DFT results

According to revPBE+D3, a sulfur dopant on a nitrogen site (S_N) (site 1 of 2) in beta-trisilicon tetranitride (1-in-24 replacement) (remark: doubtful: it includes the strain energy of another functional's geometry) has a substitution energy of 5.46 eV.
According to optB88-vdW, a nickel dopant on a cobalt site (Ni_Co) in CoPtSi4 (No. 166) (1-in-4 replacement) (remark: doubtful: it includes the strain energy of another functional's geometry) has a substitution energy of 0.47 eV.
According to PBEsol, a palladium dopant on a copper site (Pd_Cu) in RuCuAl2 (No. 67) (1-in-8 replacement) has a lattice parameter a of 5.075 Å, a unit cell dimension b of 8.147 Å, a unit-cell parameter c of 5.119 Å, a doped-site bond distance d_avg, averaged over the 12 nearest neighbours of 2.694 Å and a ΔV_atom/V_atom of 0.745 %.
At the PBE level, the (111) surface of Mo (Im-3m) (6.4 Å film) shows a work function φ of 3.92 eV. Experimentally, it has a work function of 4.4 eV (single crystal, (111) face, thermionic emission).
According to r2SCAN, Ge5STe4(010) (No. 8) (6.1 Å thick layer) has an electron affinity (EA) of 4.24 eV.
At the LDA level, TiMoC(100) (No. 119) (6.3 Å thick layer) shows a work function φ of 4.26 eV.
According to rev-vdW-DF2, a neutral indium-on-thallium antisite defect (In_Tl) in thallium indium sulfide-II (28-atom cell, chemical potentials of the pure elements) (remark: doubtful: it includes the strain energy of another functional's geometry) has a formation energy E_f of 0.24 eV.
According to r²SCAN+rVV10, a sheet of PdTiMoS6 (Cm) (2 layers) (remark: doubtful) has a work function φ of 5.81 eV.